Simulation summary

1. Ni4Zn3In (space group R-3m): DFT-r2SCAN volume-normalised absorption cross-section of a small spherical particle in water over 400–700 nm 27 μm²/μm³, volume-normalised absorption cross-section of a small spherical particle in water over 700–1350 nm 6.4 μm²/μm³
2. 3R-MoSe2: DFT-HSE06 calculated E_gap 1.4 eV [experimental value: MoSe2 (3-layer polytype, R3m): optical gap = 1.51 eV (nanostructure, 2 layers, photoluminescence)]
3. MnNiIr2 (space group I-4m2): DFT-r2SCAN logarithmic derivative of the magnetic moment with respect to volume 0.95, bulk modulus of elasticity 253 GPa
4. KTcBr6Cl (space group P1): r²SCAN+rVV10 shifted to the HSE06 gap calculated blueshift of the absorption onset from the bandgap 0.03 eV, threshold energy for direct absorption of 10 per micrometer 2.55 eV, 589 nm absorption coefficient due to k-conserving transitions 0.00 per μm, maximum theoretical PV efficiency for a 0.5-micrometer-thick absorber (direct absorption only) 15.4 %
5. Na2CoPt2O6 (space group C2/m): r²SCAN+U m(Co) 2.59 μ_B
6. Sc3Au4Sn4 (space group Immm): DFT-r2SCAN calculated E_gap 0.0 eV
7. Tl2ZnGeCl6 (space group R-3): r²SCAN+rVV10 electron effective mass m* 0.37 m0
8. YPt2Zn2 (space group I4/mmm): DFT-r2SCAN ħω_p 5.50 eV, √⟨v_F²⟩ 7.20 ×10⁵ m/s, figure of merit ρ_0λ 12.2 ×10⁻¹⁶ Ω m², smallest intraband plasma frequency 5.39 eV, maximum plasma frequency 5.72 eV, resistivity × MFP along the best axis 12.1 ×10⁻¹⁶ Ω m²
9. Nb6OsPt (space group Pm-3): DFT-r2SCAN E_f -0.4 eV atom⁻¹
10. Mg2NiAu (space group P4/mmm): DFT-r2SCAN (remark: metallic, and in good metals electrons carry most of the heat) ratio of bulk to shear moduli (K/G) 2.45, longitudinal elastic wave velocity (v_l) 4.20 km s⁻¹, shear sound velocity 2.16 km s⁻¹, average sound speed v_avg 2.42 km s⁻¹, Debye temperature T_D 288 K, amorphous limit of the lattice thermal conductivity 0.76 W m-1 K-1
11. Y2Ag5Zn12 (space group R-3m): DFT-r2SCAN avg. Bader vol. (Y) 16.8 Å³, avg. Bader vol. (Ag) 18.3 Å³, avg. Bader vol. (Zn) 15.9 Å³
12. BiMnSe2Cl (space group C2/m): r²SCAN+rVV10 shifted to the HSE06 gap calculated blueshift of the absorption onset from the bandgap 0.32 eV, threshold energy for direct absorption of 10 per micrometer 2.55 eV, 589 nm absorption coefficient due to k-conserving transitions 0.22 per μm, maximum theoretical PV efficiency for a 0.5-micrometer-thick absorber (direct absorption only) 15.8 %